Calculated properties

Sn$_{2}$MgSrO$_{6}$ (#146) | HSE | formation enthalpy: -2.19 eV atom⁻¹
In2AlPAs2 (Pm), +1% uniaxial strain along [001] | r²SCAN | directionally averaged hole effective mass (harmonic mean): 0.155 m0 | total energy per atom referenced to zero strain: 0.915 meV/atom | uniaxial tensile stress (negative in compression): 1.157 GPa
TaSrNO$_{2}$ (#26), uniaxial [010] strain of +2% | WC | calculated band-gap energy: 1.32 eV [lab value: unstrained TaSrNO2 (perovskite, I4/mcm): optical gap 2.1 eV (powder, 298 K, diffuse reflectance onset)]
Ca2N (R-3m) | rev-vdW-DF2 | average volume per atom: 23.9 Å^3/atom [lab value: volume 24.02 Å³/atom (298 K, diffraction)]
NiPdPt$_{2}$Fe$_{2}$ (#99) | PET-OMat-S (machine-learned potential) | compression modulus: 189 GPa
C$_{7}$H$_{10}$O$_{5}$ (#4), P = 0.5 GPa | HSE06+D3(BJ) | calculated min. direct gap: 6.363 eV
ZnTiF$_{6}$ (zinc hexafluorotitanate) (#225) | vdW-DF2 (remark: without LO-TO splitting) | highest Γ-point phonon frequency: 642 1/cm
AlSc$_{3}$In$_{2}$N$_{6}$ (#6) | GGA-PBEsol | average volume per atom: 11.2 Å^3/atom